{"formula": "β-MgCl2", "sg": "P-3m1", "xc": "vdW-DF3-opt2", "volume [Å³ per atom]": 22.0, "experimental value": "volume = 22.68 Å³/atom (diffraction)"}
{"formula": "BaPt3Zn3Si2", "sg": "Cmcm", "xc": "DFT (PBEsol)", "density [g/cm³]": 9.91, "states at Fermi level [per eV per atom]": 0.31}
{"formula": "CsRbFe2Te4", "sg": "C2", "xc": "r2SCAN+rVV10", "calculated band gap [eV]": 0.78}
{"formula": "K2BaPt2Te4", "sg": "Immm", "xc": "r2SCAN+rVV10", "density [g/cm³]": 6.45, "energy above competing phases [meV/atom]": 114, "cohesive energy [eV/atom]": 3.88}
{"formula": "SmPdTl", "sg": "P-62m", "xc": "r2SCAN meta-GGA", "volume [Å³ per atom]": 22.9, "experimental value": "volume = 22.42 Å³/atom (diffraction)"}
{"formula": "SrGaSnH", "sg": "P3m1", "xc": "DFT (PBE)", "density [g/cm³]": 5.10, "energy above competing phases [meV/atom]": -4, "cohesive energy [eV/atom]": 2.87}
{"formula": "Sc2Ti3CuSn3", "sg": "P63/mcm", "xc": "DFT (PBE)", "net moment [μB per atom]": 0.00}
{"formula": "VTcO4", "sg": "I41md", "xc": "r2SCAN meta-GGA", "energy of formation [eV per atom]": -2.15}
{"formula": "RbNi2P", "sg": "Pmmn", "xc": "DFT (PBE)", "density [g/cm³]": 4.69, "energy above competing phases [meV/atom]": 41, "cohesive energy [eV/atom]": 3.79, "states at Fermi level [per eV per atom]": 0.32}
{"formula": "CsNaBe2O3", "sg": "Cm", "xc": "r2SCAN+rVV10", "volume [Å³ per atom]": 15.3}
{"formula": "BaInAlSe4", "sg": "Ama2", "xc": "r2SCAN+rVV10", "density [g/cm³]": 4.71}
{"formula": "Lu(OH)F2", "sg": "Pnma", "xc": "HSE06 hybrid DFT", "calculated least direct gap [eV]": 7.55}
{"formula": "Ag2SnTe3", "sg": "Cc", "xc": "HSE06 hybrid DFT", "volume [Å³ per atom]": 33.9}
{"formula": "SiPN3", "sg": "Cc", "xc": "r2SCAN meta-GGA", "electronic permittivity by r2SCAN": 3.92}
{"formula": "RbCr2Cl5", "sg": "P4/mmm", "xc": "DFT (PBE)", "largest atomic moment [μB]": 2.93, "magnetisation [T]": 0.00, "lead of parallel spins over the best other order [meV per magnetic atom]": -332}
{"formula": "CsFeNbO4", "sg": "I-4", "xc": "r2SCAN+rVV10", "energy of formation [eV per atom]": -2.26}
{"formula": "AgTcF7", "sg": "P-1", "xc": "r2SCAN+rVV10", "volume [Å³ per atom]": 13.9}
{"formula": "ThVB4", "sg": "Cmmm", "xc": "r2SCAN meta-GGA", "net moment [μB per atom]": 0.00}
{"formula": "Mg2FeWO6", "sg": "P1", "xc": "r2SCAN+U", "energy of formation [eV per atom]": -2.37}
{"formula": "CsWF6", "sg": "P-1", "xc": "r2SCAN+U", "volume [Å³ per atom]": 18.1}
{"formula": "Zr5AgSb3", "sg": "P63/mcm", "xc": "r2SCAN meta-GGA", "ratio of the density of states at the Fermi level to its mean on the fuller side": 0.69, "mean density of states on the fuller side [per eV per atom]": 0.71}
{"formula": "RbSn", "sg": "C2/c", "xc": "r2SCAN meta-GGA", "volume [Å³ per atom]": 44.1, "experimental value": "RbSn (I41/acd): volume = 41.50 Å³/atom (295 K, diffraction)"}
{"formula": "CuFeF5", "sg": "P-1", "xc": "r2SCAN meta-GGA", "largest atomic moment [μB]": 3.86, "magnetisation [T]": 0.00, "lead of parallel spins over the best other order [meV per magnetic atom]": -6}
{"formula": "Li3Al", "sg": "P63/mmc", "xc": "DFT (PBE)", "volume [Å³ per atom]": 17.1}